Simulation summary

Crystal & Space group & Case & Functional & Remark & Result & measured \\
\hline
CoTeMoO₆ & P2₁2₁2 & - & HSE06 & not the ground state & directional harmonic mean hole mass ⟨1/mh*⟩⁻¹ 4.479 m_e; largest atomic spin magnetic moment 2.705 μB & ordered moment 3.13 μB (for Co, 10 K, powder neutron diffraction) \\
TaNb₃O₁₀ & Pm & - & BLYP & - & directional harmonic mean hole mass ⟨1/mh*⟩⁻¹ 5.046 m_e; mixing enthalpy with respect to Pbam Ta₂O₅ and Pbam Nb₂O₅ 0.822 meV/atom & - \\
Sr₂CaO₃ & P3̄m1 & - & HLE16 & - & directional harmonic mean hole mass ⟨1/mh*⟩⁻¹ 1.124 m_e & - \\
H₂P₂ZrO₆ & P3̄ & - & HSE06+D3 & doubtful & directional harmonic mean hole mass ⟨1/mh*⟩⁻¹ 1.893 m_e & - \\
Bi2Te3 & Pnma & sheet, 2 layers & rVV10 & - & directional harmonic mean hole mass ⟨1/mh*⟩⁻¹ 0.647 m_e & - \\
CsAsH₂ & Cm & - & HSE06 & doubtful & directional harmonic mean hole mass ⟨1/mh*⟩⁻¹ 2.111 m_e & - \\
Ir₄SbAs₃Te₄ & P1 & - & PBEsol & doubtful & directional harmonic mean hole mass ⟨1/mh*⟩⁻¹ 0.312 m_e & - \\
SrO₃ & Aea2 & - & LDA & - & directional harmonic mean hole mass ⟨1/mh*⟩⁻¹ 2.040 m_e & - \\
LiBi₃O₄At₂ & Amm2 & - & PBEsol & - & directional harmonic mean hole mass ⟨1/mh*⟩⁻¹ 0.536 m_e; GH 24.58 GPa; VRH Young's modulus 61.99 GPa; isotropic Poisson ratio (VRH) 0.261; longitudinal sound velocity vl (polycrystalline) 2.943 km s⁻¹ & - \\
Li₃AlGa₂S₆ & Cm & - & LDA & doubtful & directional harmonic mean hole mass ⟨1/mh*⟩⁻¹ 0.578 m_e & - \\
ScInW₂O₈ & P3̄m1 & - & r²SCAN & doubtful & directional harmonic mean hole mass ⟨1/mh*⟩⁻¹ 3.994 m_e & - \\
Hf₃Zr₂S₄Se₆ & Cm & - & r²SCAN+D3(BJ)+SOC & - & directional harmonic mean hole mass ⟨1/mh*⟩⁻¹ 0.303 m_e & - \\
CsICl₆ & R3̄m & - & PBEsol & - & directional harmonic mean hole mass ⟨1/mh*⟩⁻¹ 0.874 m_e; GH 3.24 GPa; VRH Young's modulus 8.51 GPa; elastic stiffness c11 10.63 GPa; elastic stiffness c12 4.78 GPa & - \\
La₂PbSnO₆ & R3 & - & mBJ & - & directional harmonic mean hole mass ⟨1/mh*⟩⁻¹ 2.219 m_e & - \\
Mg₄AsSe₂I & I4̄ & - & HLE17 & doubtful & directional harmonic mean hole mass ⟨1/mh*⟩⁻¹ 1.499 m_e & - \\
AgCd₂AlSe₄ & I4̄2m & - & r²SCAN+D3(BJ)-ATM & doubtful & directional harmonic mean hole mass ⟨1/mh*⟩⁻¹ 0.455 m_e & - \\
RbSnCl3 & P21/m & - & PBEsol+D3 & doubtful & directional harmonic mean hole mass ⟨1/mh*⟩⁻¹ 0.974 m_e & - \\
Ca2WO5 & C2 & - & PBEsol & doubtful & directional harmonic mean hole mass ⟨1/mh*⟩⁻¹ 2.330 m_e & - \\
Mg₂ZnCdSSe₃ & Cm & - & PBEsol & - & directional harmonic mean hole mass ⟨1/mh*⟩⁻¹ 0.383 m_e & - \\
LiBaInCl₆ & P312 & - & r²SCAN+SOC & doubtful & directional harmonic mean hole mass ⟨1/mh*⟩⁻¹ 4.724 m_e & - \\
Pd₂SiGeSe₆ & Cm & - & SCAN & - & directional harmonic mean hole mass ⟨1/mh*⟩⁻¹ 1.288 m_e; median optical transition energy 3.825 eV & - \\
K₂In₂AsP & P1̄ & - & r²SCAN+D3(BJ) & - & directional harmonic mean hole mass ⟨1/mh*⟩⁻¹ 0.867 m_e; mixing enthalpy with respect to C2/m KInP and C2/m KInAs 1.016 meV/atom & - \\
Zn₂AlInN₂O₂ & Pc & - & mBEEF & - & directional harmonic mean hole mass ⟨1/mh*⟩⁻¹ 0.665 m_e; median optical transition energy 7.710 eV & - \\
Zn₄CdS₄Se & I4̄ & - & r²SCAN & - & directional harmonic mean hole mass ⟨1/mh*⟩⁻¹ 0.369 m_e; mixing enthalpy with respect to I4̄ Cd₅S₄Se and I4̄ Zn₅S₄Se 5.379 meV/atom & - \\
Rb8SeSTe2 & P2/m & - & PBEsol & doubtful & directional harmonic mean hole mass ⟨1/mh*⟩⁻¹ 2.390 m_e & - \\
MgAg₂TiS₄ & I4̄ & - & r²SCAN & - & directional harmonic mean hole mass ⟨1/mh*⟩⁻¹ 1.122 m_e & - \\
AlGaP₂Te₄Se₄ & P1 & - & HSE06 & doubtful & directional harmonic mean hole mass ⟨1/mh*⟩⁻¹ 0.505 m_e & - \\
In₂TeSe & P6₃mc & 2D sheet, 1L nanosheet & r²SCAN+D3(BJ) & - & directional harmonic mean hole mass ⟨1/mh*⟩⁻¹ 0.239 m_e & - \\
Si₃GeC₄ & Amm2 & - & PBEsol & - & directional harmonic mean hole mass ⟨1/mh*⟩⁻¹ 0.781 m_e; GH 138.1 GPa; VRH Young's modulus 336.0 GPa; mixing enthalpy with respect to P42/mnm SiC and P42/mnm GeC 9.633 meV/atom; isotropic Poisson ratio (VRH) 0.216; empirical-model Hv 20.86 GPa & - \\
Ga₂SnI₆ & R3 & 2D sheet, 1L nanosheet & GLLB-SC & - & directional harmonic mean hole mass ⟨1/mh*⟩⁻¹ 2.259 m_e & - \\
PbCl₃ & Fm3̄m & - & GLLB-SC & - & directional harmonic mean hole mass ⟨1/mh*⟩⁻¹ 0.625 m_e & - \\
ZnTaNbN₄ & Imma & - & mBEEF & - & directional harmonic mean hole mass ⟨1/mh*⟩⁻¹ 0.282 m_e & - \\